Simulation summary

PET-MAD-S 1.6 (machine-learned potential) gives Sr2Zn2BiSbF2 (P4mm) (on the lattice of Ba2Zn2BiSbF2) (remark: without LO-TO splitting) a top optical phonon of 231 cm-1.
r2SCAN predicts that ordered CdS₀.₇₅Se₀.₂₅ (#8) has a volume of 26 Å³/atom.
LDA predicts that PdTe2 (P-3m1) has a volume of 23 Å³/atom. In experiments on PdTe2 (P-3m1), the volume is 23.90 Å³/atom (113 K, diffraction).
PBEsol predicts that Sc₂ZrAgCu₂Al₃ (#38) has an energy of formation of -0.4 eV/atom.
PET-OMat-S (machine-learned potential) gives In₃Al₂P₃As₂ (#160) a lowest optical phonon at the zone centre (negative if imaginary) of 38.61 cm⁻¹.
r2SCAN gives 9R-ZnS a volume of 20 Å³/atom. Experimentally, ZnS (8-layer polytype, P63mc) has a volume of 19.71 Å³/atom (diffraction).
SOGGA11 gives Fr₂LuInI₆ (#225) an energy of formation of -1.2 eV/atom.
r²SCAN+D3(BJ)-ATM predicts that ordered Zr₀.₅Ti₀.₅N (#187) has a density of states within about 0.2 eV of the Fermi level of 0.277 states/eV per atom, a mean Fermi velocity of 4.210 10⁵ m/s, a Drude plasma energy (mean over directions) of 4.389 eV, a Drude plasma energy (in the basal plane) of 3.407 eV, a Drude plasma energy (along c) of 5.879 eV and a resistivity times mean free path, ρλ (mean over directions) of 14.50 10⁻¹⁶ Ω m².
PET-OMAD-S (machine-learned potential) gives Ga₇P₂As₅ (#160) an elastic constant C44 of 33.23 GPa, a Poisson's ratio (Hill average) of 0.260, a Vickers hardness (empirical estimate) of 5.810 GPa, a longitudinal speed of sound in a polycrystal of 4.871 km/s, a transverse speed of sound in a polycrystal of 2.774 km/s and an elastic Debye temperature of 327.9 K.
SCAN+rVV10 predicts that FeN₂ (#58) (with the lattice vectors of RuN₂) has a density of states within about 0.2 eV of the Fermi level of 0.492 states/eV per atom, a spin polarisation near the Fermi level of -44.26 % and a largest spin moment on one atom of 2.684 μB.
LDA predicts that wolframite-type GaTaO4 (P2/c) has a mean electron mass of 0.91 m_e.
r2SCAN gives BaLu₂O₄ (#227) (remark: without LO-TO splitting) a top optical phonon of 593 cm-1.
HSE06 predicts that Rb₂TiF₆ (#225) has an energy of formation of -3.4 eV/atom.
MS-B86bl gives Bi₂Pd (#12) a density of states within about 0.4 eV of the Fermi level of 0.407 states/eV per atom.
r²SCAN+D3(BJ) predicts that Li3Ag3In2Al4Se12 (I-4) has a volume of 24 Å³/atom.
PBEsol gives MnFe₂Al₃ (#123) an energy of formation of -0.3 eV/atom.
mTASK predicts that LiZrPdGa (#216) has a mean electron mass of 1.09 m_e.
HSE06 gives LaSc2NSe2 (P-3m1) a lowest optical phonon at the zone centre (negative if imaginary) of 96.42 cm⁻¹.
HSE06 predicts that Ti₃VC₂Si₂ (#156) (remark: without LO-TO splitting) has a top optical phonon of 672 cm-1.
MACE-MPA-0 (machine-learned potential) gives TaNiGe (P-6m2) a volume of 14 Å³/atom.
HSE06 gives stannite Cu₂HgGeTe₄ (#121) a mean electron mass of 0.05 m_e.
rVV10 predicts that PdNb₂Se₆ (#12) has a volume of 23 Å³/atom.
r2SCAN predicts that CrMo₂Pt₆Zn₃ (#65) (remark: not the ground state) has a density of 15.23 g/cm³, a mean distance to the nearest neighbour of 2.669 Å, a lattice constant a of 3.939 Å, a lattice constant b of 11.90 Å, a lattice constant c of 7.490 Å and a mean distance from the Pt site to its 12 nearest neighbours of 2.748 Å.
r2SCAN predicts that Ba₂SrB₂O₆ (#12) has a lattice constant a of 9.827 Å, a lattice constant b of 5.492 Å, a lattice constant c of 6.897 Å, a density of 4.925 g/cm³, a mean distance to the nearest neighbour of 1.736 Å and a β of the conventional cell of 119.6 °.